Simulation summary

We ran HSE06 on La2RuAgC (space group P4/mmm) (remark: doubtful: it includes the strain energy of another functional's geometry) and found that its E_form is -0.34 eV per atom. We ran r2SCAN+SOC on tetragonal TaPt (space group P4/mmm) and found that its volume is 16.1 Å³/atom. We ran PET-OMat-S (machine-learned potential) on orthorhombic Al3B2Sb5 (space group Imm2) and found that its E_form is 0.18 eV per atom. When rhombohedral KNa2LaI6 (space group R3) (+1.5% biaxial strain parallel to (0001)) is calculated with r2SCAN, the static dielectric constant ε0 is 6.7. When MgScIrSi (space group F-43m) is calculated with LDA, the volume is 14.8 Å³/atom. When hexagonal CoB (space group P6_3/mmc) is calculated with r2SCAN, the volume is 8.0 Å³/atom. Measurements on CoB (Pnma) find a volume of 7.86 Å³/atom (diffraction). We ran SCAN+rVV10 on Ir2Si (space group Fm-3m) and found that its density of states within about 0.2 eV of the Fermi energy is 0.764 states/eV per atom and its average Fermi velocity is 7.202 10⁵ m/s. When trigonal CaLa2Te3 (space group P-3m1) (+3.6% [0001]/[1-100] shear strain) is calculated with PBEsol (remark: without LO-TO splitting), the ω_max(Γ) is 194 cm⁻¹. We ran r2SCAN0 on orthorhombic Ba2ZnO3 (space group Immm) and found that its computed band-gap energy is 3.07 eV. We ran PBEsol on tetragonal Y4AgZn (space group P4/mmm) and found that its bulk elastic modulus is 55 GPa. We ran SCAN on orthorhombic In2Ga3P2As3 (space group Imm2) (-1% biaxial strain parallel to (001)) and found that its computed band-gap energy is 0.56 eV. When tetragonal Ta2Zr2Ru (space group I4/mmm) is calculated with BLYP, the computed band-gap energy is 0.00 eV. We ran LDA on orthorhombic Ba2InAlO5 (space group Imma) (remark: doubtful: it includes the strain energy of another functional's geometry) and found that its E_form is -2.92 eV per atom. We ran PBEsol on trigonal CdHgSe2 (space group P3m1) and found that its E_form is -0.38 eV per atom. We ran MS1 on rhombohedral Hf2CSb (space group R-3m) and found that its density of states within about 0.2 eV of the Fermi energy is 0.516 states/eV per atom and its average Fermi velocity is 5.745 10⁵ m/s. When CuAu-ordered CuGaS2 (space group P-4m2) is calculated with HSE06, the E_form is -0.73 eV per atom. We ran HSE12 on Mg2PbSiSb4 (space group I-4) (-0.8% biaxial strain in the (001) plane) and found that its computed minimum direct band gap is 1.107 eV, its energy difference ΔE with respect to the unstrained lattice is 0.757 meV atom⁻¹ and its mean in-plane stress (negative in compression) is -0.460 GPa. We ran LDA on tetragonal IrCu4Al5 (space group P4/m) and found that its density of states within about 0.2 eV of the Fermi energy is 0.240 states/eV per atom. When tetragonal W3Si4 (space group I4/mmm) (+3.38% [110]/[001] shear strain) is calculated with r2SCAN, the computed band-gap energy is 0.00 eV. When tetragonal CaZnSSe (space group P-4m2) is calculated with r2SCAN+D4 (remark: without LO-TO splitting), the ω_max(Γ) is 339 cm⁻¹. We ran PET-OMat-S (machine-learned potential) on tetragonal Ti2CuZn (space group I4/mmm) and found that its elastic modulus C11 is 156.7 GPa, its elastic modulus C12 is 77.39 GPa, its elastic modulus C13 is 97.76 GPa, its elastic modulus C33 is 154.6 GPa and its elastic modulus C44 is 75.88 GPa. When Ba3Pt2AuAs3 (space group R32) is calculated with PET-MAD-S 1.6 (machine-learned potential), the E_form is -1.12 eV per atom. We ran r2SCAN+D3(BJ) on orthorhombic SbH (space group Aem2) and found that its volume is 20.5 Å³/atom. When orthorhombic InGa3AsBi3 (space group Amm2) (-0.5% biaxial strain parallel to (001)) is calculated with PBEsol, the volume is 30.6 Å³/atom. We ran PBEsol on HfZr3 (space group Pmm2) (remark: doubtful) and found that its average Fermi velocity is 2.830 10⁵ m/s. When hexagonal TiAlSi (space group P-62m) (lattice fixed to that of ScAlSi) is calculated with PBEsol, the phonon resistivity ρph perpendicular to c at T = 300 K is 118.0 μΩ·cm, the c-axis ρe-ph at 300 K is 106.0 μΩ·cm, the λ is 0.978 and the electron MFP at 300 K is 2.389 nm. We ran HSE12s on AlB2-type YB2 and found that its density of states within about 0.4 eV of the Fermi energy is 0.249 states/eV per atom. When monoclinic Y2Tl2TeS3 (space group Cm) is calculated with PBEsol, the direction-averaged hole mass mh (harmonic mean) is 0.537 m₀, the isotropic shear modulus μ (Hill approximation) is 24.84 GPa, the aggregate Young's modulus Y (VRH) is 62.69 GPa, the highest Γ-point phonon frequency of the simulation cell is 255.3 cm⁻¹, the enthalpy of mixing ΔH_mix from the R-3m end members YTlTe2 and YTlS2 is 15.00 meV atom⁻¹ and the ν (Hill average) is 0.262. We ran PBEsol on monoclinic Sn3SiGe4 (space group Cm) (1 GPa) and found that its density of states within about 0.2 eV of the Fermi energy is 0.117 states/eV per atom. When cubic TiMnRhGe (space group F-43m) (-1.6% biaxial strain parallel to (001)) is calculated with PBEsol, the lowest zone-center optical phonon frequency (negative if imaginary) is 216.9 cm⁻¹. When Cu4Hg2SiGeS8 (space group Pm) is calculated with HSE06, the E_form is -0.47 eV per atom. When monoclinic Ti4Co7Ni (space group P2/m) (10 GPa) is calculated with HSE03, the computed band-gap energy is 0.00 eV.